At the GGA-PBEsol level, ScHf5 (space group P-62m) shows an average volume per atom of 21.7 Å^3/atom.

According to HSE, ZrW2Mo2C5 (space group P3m1) (on the lattice of TaW2Mo2C5) has a density of states within about 0.2 eV of the Fermi energy of 0.279 states/eV per atom.

At the HSE level, In2AlGaS4 (space group P1) (on the lattice of In2AlGaSe4) shows a calculated bandgap energy of 2.09 eV.

At the r²SCAN level, MgZr2Rh (space group P4mm) (at 6 GPa) shows a lowest ω_opt(Γ) (< 0 if imaginary) of 135.3 cm⁻¹.

According to LDA, MgHgZnCdTe4 (space group Cm) has a calculated bandgap energy of 0.84 eV.

At the r²SCAN level, BaSrAg2S2Se (space group Cm) (at 2 GPa) shows a lowest ω_opt(Γ) (< 0 if imaginary) of 57.36 cm⁻¹, a mean clamped-ion dielectric constant of 6.279 and a directionally averaged long-wavelength refractive index of 2.506.

According to r²SCAN, Sr2PtTeO6 (space group C2/m) has a ρ_calc of 7.098 g/cm³, an avg. NN distance r_NN of 2.050 angstrom, a lattice parameter a of 10.86 angstrom, a b-axis length of 5.390 angstrom, a c-axis length of 5.001 angstrom and a lattice angle β of the conventional cell of 108.3 degrees.

At the PBEsol+SOC level, MgMnPt2 (space group Pmmm) shows a density of states within about 0.4 eV of the Fermi energy of 0.382 states/eV per atom, a highest spin moment of any atom of 3.812 μB and a maximum on-site orbital magnetic moment (absolute value) of 0.042 μB.

At the HSE level, ScZrSnC (space group P-6m2) shows an average volume per atom of 18.0 Å^3/atom.

Experimentally, AlB2 (P6/mmm) has a bulk modulus of 170 GPa. At the GGA-PBEsol level, AlB2 (space group P6/mmm) shows a bulk modulus of 189 GPa.

At the TM level, WPt (space group Pmma) shows an average volume per atom of 15.2 Å^3/atom.

At the GGA-PBEsol level, VWCN (space group Pm) shows a density of states within about 0.2 eV of the Fermi energy of 0.135 states/eV per atom, a G_Hill of 275.2 GPa, a Young's modulus E in the Hill approximation of 662.0 GPa, a Poisson's ratio (Hill) of 0.203, a polycrystalline longitudinal sound velocity of 8.003 km s⁻¹ and a polycrystalline shear wave velocity of 4.887 km s⁻¹.

According to GGA-PBEsol, CaAl2TiO6 (space group R-3) (remark: doubtful) has a c-axis κ_lat at room temperature of 4.312 W/(m·K).

According to GGA-PBEsol, C11b Cr2Al (space group I4/mmm) (-1.6% biaxial strain in the (110) plane) has a density of states within about 0.2 eV of the Fermi energy of 0.834 states/eV per atom, an avg. Fermi velocity v_F of 2.764 10⁵ m/s, a strain energy E_s of 8.096 meV atom⁻¹ and a mean biaxial stress (tension positive) of -6.841 GPa.

According to PET-MAD-S 1.6 (machine-learned potential), Na4ZnAs2 (space group R-3m) (-2.4% biaxial strain in the (0001) plane, other dimensions held) has a lowest ω_opt(Γ) (< 0 if imaginary) of 37.45 cm⁻¹.

At the GGA-PBEsol level, TaMo2 (space group Cmcm) shows a polycrystalline longitudinal sound velocity of 5.593 km s⁻¹, a polycrystalline shear wave velocity of 2.915 km s⁻¹ and a Θ_D (elastic) of 385.3 K.

According to r²SCAN, RbBaSbCl6 (space group P312) has an electron effective mass of 1.26 m0.

According to LDA, Pb4SSeTe2 (space group R3m) has an E_form of -0.32 eV per atom.

According to SevenNet-0 (machine-learned potential), Cu5Ge (space group R32) has an E_form of -0.01 eV per atom.

At the AM05 level, Zr8Co2NiPd (space group P422) shows an E_form of -0.34 eV per atom.

According to r²SCAN, Na2CdZrO4 (space group I-4) has an electron effective mass of 0.55 m0.

At the G0W0+BSE level, KAsF4 (space group C2) shows a binding energy of the lowest zero-momentum exciton of 2.234 eV, an energy of the first bright exciton of 6.330 eV and a refractive index at 589 nm including excitonic effects of 1.507.

According to rVV10, Sn2In2STe4 (space group P-3m1) (remark: without LO-TO splitting) has a highest phonon wavenumber at q = 0 (without LO–TO splitting) of 172 cm⁻¹.

At the HSE06+D3 level, Ca2Al2Se5 (space group P-3m1) (+1.5% biaxial strain in the (0001) plane) shows an average volume per atom of 26.5 Å^3/atom.

When MgO (Fm-3m) is measured, the volume is 9.34 Å³/atom (296 K, diffraction). At the HSE level, MgO (space group R3m) shows an average volume per atom of 11.9 Å^3/atom.

According to HSE, Hf3MnP4 (space group P3m1) has a density of states within about 0.2 eV of the Fermi energy of 0.242 states/eV per atom.

At the r²SCAN level, MgFePt2 (space group P4/mmm) (+1% biaxial strain in the (001) plane) shows a lowest ω_opt(Γ) (< 0 if imaginary) of 76.22 cm⁻¹.

According to r²SCAN, Cd3ZnSTe3 (space group R3m) (-1.5% biaxial strain in the (11-20) plane) has an average volume per atom of 30.4 Å^3/atom.

At the GGA-PBEsol level, YAuOSe (space group P4/nmm) shows an E_form of -1.88 eV per atom.

At the BEEF-vdW level, TaNbPt2 (space group C2/m) (+2.4% biaxial strain in the (001) plane) shows a density of states within about 0.2 eV of the Fermi energy of 0.930 states/eV per atom, a strain energy E_s of 23.36 meV atom⁻¹ and a mean biaxial stress (tension positive) of 8.998 GPa.

According to r²SCAN, Ag2InGaTe4 (space group I-42m) has an E_form of -0.34 eV per atom.

At the WC level, NbMoN (space group P4/nmm) (+2% biaxial strain in the (001) plane) shows a density of states within about 0.2 eV of the Fermi energy of 0.347 states/eV per atom.